Computed values

1. WC-type ZrS (P$\bar{6}$m2, no. 187), +2% biaxial strain in the (10-10) plane: LDA volume 17.4 Å³ per atom; vs observed: unstrained ZrS (P4/nmm): volume = 19.88 Å³/atom (diffraction)
2. Lu2Si2O7 (Fd-3m): MACE-MPA-0 (machine-learned potential) volume 9.9 Å³ per atom; vs observed: Lu2Si2O7 (C2/m): volume = 12.51 Å³/atom (293 K, diffraction)
3. Ge$_3$Sn$_4$ (R3m, no. 160): GFN1-xTB (tight binding) volume 29.4 Å³ per atom
4. Zn$_3$Pt$_2$Sc (P6/mmm, no. 191): LDA volume 15.4 Å³ per atom
5. TaRu3Co2 (P-6m2): r²SCAN+rVV10 volume 13.4 Å³ per atom
6. NiPdGe (P4/nmm, no. 129): HSE06 volume 13.4 Å³ per atom
7. antiperovskite InLu$_3$N (Pm$\bar{3}$m, no. 221): r²SCAN volume 20.2 Å³ per atom; vs observed: volume = 20.39 Å³/atom (diffraction)
8. AlInSc$_2$N$_4$ (C2/m, no. 12), -1.6% uniaxial strain along [100]: r²SCAN volume 10.9 Å³ per atom
9. NbHfSi$_2$As$_2$ (P4mm, no. 99): WC volume 16.6 Å³ per atom
10. Fe$_5$W$_3$ (P4/mmm, no. 123): MACE-MPA-0 (machine-learned potential) volume 13.0 Å³ per atom
11. HgZnTeSe (Cm, no. 8): r²SCAN volume 28.7 Å³ per atom
12. AgPt$_2$S$_3$ (P$\bar{3}$m1, no. 164): r²SCAN+SOC volume 18.7 Å³ per atom
13. CsSbF$_6$ (Fm$\bar{3}$m, no. 225): PET-MAD-S 1.6 (machine-learned potential) volume 28.9 Å³ per atom; vs observed: CsSbF6 (R-3): volume = 18.62 Å³/atom (diffraction)
14. Al$_4$SrO$_7$ (C2/c, no. 15), +2% biaxial strain in the (001) plane: CHGNet 0.3.0+D3(BJ) (machine-learned potential) volume 13.5 Å³ per atom; vs observed: unstrained Al4SrO7 (C2/c): volume = 13.03 Å³/atom (diffraction)
15. ordered GeS$_{0.8}$Se$_{0.2}$ (I4/mmm, no. 139): r²SCAN volume 20.4 Å³ per atom
16. MoZnInF6 (P312): HISS volume 17.5 Å³ per atom
17. SnRaNa$_2$Se$_4$ (I$\bar{4}$2m, no. 121): mBEEF volume 31.3 Å³ per atom
18. Co$_2$IrNb (P4/mmm, no. 123), -0.8% biaxial strain in the (110) plane: PBEsol volume 12.5 Å³ per atom
19. D022 Ni$_3$Ta (I4/mmm, no. 139), +2.4% biaxial strain in the (100) plane: HSE06 volume 12.2 Å³ per atom; vs observed: unstrained Ni3Ta (I4/mmm): volume = 12.26 Å³/atom (diffraction)
20. GeSbTe3 (R-3): SevenNet-l3i5+D3(BJ) (machine-learned potential) volume 30.8 Å³ per atom
21. GaNb$_2$C (R3m, no. 160): r²SCAN+SOC volume 14.4 Å³ per atom
22. MgCN$_2$ (R$\bar{3}$m, no. 166), +0.5% biaxial strain in the (11-20) plane: HSE06 volume 11.0 Å³ per atom
23. Cu3Zn (P63/mmc): HSE06 volume 12.4 Å³ per atom
24. RuSrTeO$_6$ (P312, no. 149), -2.4% uniaxial strain along [0001]: BEEF-vdW volume 14.5 Å³ per atom